Ba2SnPbO6 in P4/mmm was studied in PBEsol, where its lattice parameter along the a axis equals 4.201 Å, its lattice parameter c equals 8.411 Å, its density equals 7.794 g/cm³ and its mean nearest-neighbour distance equals 2.248 Å.

Experiment gives BaMnO3 (P63/mmc) a = 5.7, c = 4.8 Å (BaNiO3 type, low-temperature form). Experiment gives BaMnO3 (β, hexagonal, P63/mmc) a density of 6.11 g/cm³ (X-ray density). 2H-barium manganite in P6_3/mmc was studied in PBEsol (remark: not the ground state), where its lattice parameter along the a axis equals 5.671 Å, its lattice parameter c equals 4.852 Å, its density equals 5.904 g/cm³, its mean nearest-neighbour distance equals 2.089 Å, its minimum first-shell distance around Mn equals 1.901 Å and its largest Mn–ligand distance in the first coordination shell equals 1.901 Å.

Ni7Gd2P4 in Pmn2_1 was studied in PBE+U, where its lattice parameter along the a axis equals 3.719 Å, its unit-cell edge length b equals 9.173 Å and its lattice parameter c equals 10.32 Å.

When Mn2ZnTe4 (Fd-3m) is measured, a = 11 Å (spinel, sample contains ZnTe and unknown impurity, X-ray diffraction). Within PBE, Mn2ZnTe4 in Fd-3m is found to have a lattice parameter along the a axis of 11.52 Å, a density of 5.957 g/cm³ and a mean nearest-neighbour distance of 2.703 Å.

Pd2GeIn in C222 (under 7.5 GPa pressure) was studied in r2SCAN, where its lattice parameter along the a axis equals 2.934 Å, its unit-cell edge length b equals 8.538 Å, its lattice parameter c equals 5.238 Å, its density equals 10.13 g/cm³, its mean nearest-neighbour distance equals 2.590 Å and its minimum first-shell distance around Pd equals 2.569 Å.

Within PBEsol, TiSnSe4 in Imma is found to have a lattice parameter along the a axis of 7.013 Å, a unit-cell edge length b of 7.681 Å, a lattice parameter c of 10.73 Å, a density of 5.544 g/cm³, a mean nearest-neighbour distance of 2.584 Å and a minimum first-shell distance around Sn of 2.706 Å.

Al4Cu3Ni5 in P3m1 (under 10 GPa pressure) was studied in PBEsol, where its lattice parameter along the a axis equals 3.949 Å, its lattice parameter c equals 9.748 Å, its density equals 7.466 g/cm³, its mean nearest-neighbour distance equals 2.393 Å, its minimum first-shell distance around Al equals 2.364 Å and its largest Al–ligand distance in the first coordination shell equals 2.895 Å.

Experiment gives PdCeMg (P-62m) a = 7.651, c = 4.103 Å. PdCeMg in P-62m was studied in PBEsol, where its lattice parameter along the a axis equals 7.487 Å, its lattice parameter c equals 4.037 Å, its density equals 6.885 g/cm³ and its mean nearest-neighbour distance equals 2.855 Å.

As measured, Ir2Si (Pnma) at ambient pressure has a density of 17.066 g/cm³ (X-ray). Ir2Si in P6_3/mmc (under 10 GPa pressure) was studied in r2SCAN, where its lattice parameter along the a axis equals 4.127 Å, its lattice parameter c equals 5.388 Å, its density equals 17.24 g/cm³, its mean nearest-neighbour distance equals 2.487 Å, its minimum first-shell distance around Si equals 2.383 Å and its largest Si–ligand distance in the first coordination shell equals 2.383 Å.

Within PBE+U, Al4RhEu in Pmma is found to have a lattice parameter along the a axis of 7.878 Å, a unit-cell edge length b of 4.129 Å and a lattice parameter c of 7.132 Å.

MnPtAs in P-62m (no spin) was studied in PBE, where its lattice parameter along the a axis equals 6.404 Å, its lattice parameter c equals 3.773 Å, its density equals 12.08 g/cm³ and its mean nearest-neighbour distance equals 2.419 Å.

Within PBEsol, ordered Ga0.5In1.5O3 in Pm (uniaxial strain ∥ [100]: +2%) is found to have a lattice parameter along the a axis of 6.031 Å, a unit-cell edge length b of 3.367 Å, a lattice parameter c of 6.498 Å, a density of 6.752 g/cm³, a mean nearest-neighbour distance of 2.036 Å and a minimum first-shell distance around O of 1.867 Å.

ordered W0.25Mo0.75S1.75Te0.25 in P3m1 (-1% (0001) biaxial strain) was studied in PBE+D3(BJ), where its lattice parameter along the a axis equals 3.157 Å, its lattice parameter c equals 24.69 Å, its density equals 6.418 g/cm³, its mean nearest-neighbour distance equals 2.424 Å, its minimum first-shell distance around Te equals 2.696 Å and its largest Te–ligand distance in the first coordination shell equals 2.696 Å.

Within PBE, ordered Ga0.5Al0.5 in Aem2 is found to have a lattice parameter along the a axis of 4.570 Å, a unit-cell edge length b of 4.483 Å, a lattice parameter c of 7.826 Å, a density of 4.006 g/cm³, a mean nearest-neighbour distance of 2.533 Å and a closest interatomic contact involving gallium of 2.533 Å.

ordered NiGe0.125Si0.875 in Pm (+3% (100) biaxial strain) was studied in r2SCAN, where its lattice parameter along the a axis equals 5.013 Å, its unit-cell edge length b equals 3.428 Å, its lattice parameter c equals 11.55 Å, its density equals 6.180 g/cm³, its mean nearest-neighbour distance equals 2.286 Å and its minimum first-shell distance around Ni equals 2.272 Å.

Within PBE, ScGaO3 in R3c (+1% biaxial strain in the (0001) plane) is found to have a lattice parameter along the a axis of 5.282 Å, a lattice parameter c of 13.85 Å, a density of 4.843 g/cm³, a mean nearest-neighbour distance of 1.989 Å, a minimum first-shell distance around Sc of 2.096 Å and a largest Sc–ligand distance in the first coordination shell of 2.189 Å.

Experimentally, La2CdS4 (Th3P4 type, I-43d) at ambient pressure has a density of 5.19 g/cm³ (X-ray density). La2CdS4 in Fd-3m (at 1.5 GPa) was studied in LDA, where its lattice parameter along the a axis equals 11.43 Å, its density equals 4.611 g/cm³, its mean nearest-neighbour distance equals 2.616 Å and its average La-site bond length (6 nearest neighbors) equals 2.825 Å.

LuScSi2O7 in C2 was studied in r2SCAN, where its lattice parameter along the a axis equals 6.654 Å, its unit-cell edge length b equals 8.662 Å, its lattice parameter c equals 4.698 Å, its density equals 4.866 g/cm³, its mean nearest-neighbour distance equals 1.723 Å and its β (conventional cell) equals 102.0 °.

Within PBEsol, Si3CGe2 in Imm2 (+1.5% biaxial strain in the (001) plane) is found to have a lattice parameter along the a axis of 3.653 Å, a unit-cell edge length b of 11.10 Å, a lattice parameter c of 5.099 Å, a density of 3.878 g/cm³, a mean nearest-neighbour distance of 2.087 Å and a minimum first-shell distance around C of 1.910 Å.

Within PBE, Ga2NP in P3m1 (-3% (0001) biaxial strain) is found to have a lattice parameter along the a axis of 3.446 Å, a lattice parameter c of 5.983 Å, a density of 4.979 g/cm³, a mean nearest-neighbour distance of 2.068 Å, a minimum first-shell distance around Ga of 1.974 Å and a largest Ga–ligand distance in the first coordination shell of 2.379 Å.

Within r2SCAN, In3Ga3PAs5 in Pmm2 is found to have a lattice parameter along the a axis of 4.135 Å, a unit-cell edge length b of 12.38 Å, a lattice parameter c of 5.876 Å, a density of 5.296 g/cm³, a mean nearest-neighbour distance of 2.488 Å and a minimum first-shell distance around Ga of 2.398 Å.

NaK2As in P6_3/mmc was studied in PBEsol, where its lattice parameter along the a axis equals 5.307 Å, its lattice parameter c equals 10.43 Å, its density equals 2.300 g/cm³ and its mean nearest-neighbour distance equals 3.251 Å.

ordered In0.25Ga0.25Al0.5Sb in P1 (Cm atomic arrangement with 54% mixed pairs) was studied in PBEsol, where its lattice parameter along the a axis equals 4.410 Å, its unit-cell edge length b equals 7.641 Å, its lattice parameter c equals 7.647 Å, its density equals 4.957 g/cm³ and its mean nearest-neighbour distance equals 2.674 Å.

CoVS4 in Cmmm was studied in LDA, where its lattice parameter along the a axis equals 7.419 Å, its unit-cell edge length b equals 7.560 Å, its lattice parameter c equals 3.282 Å, its density equals 4.296 g/cm³ and its mean nearest-neighbour distance equals 2.204 Å.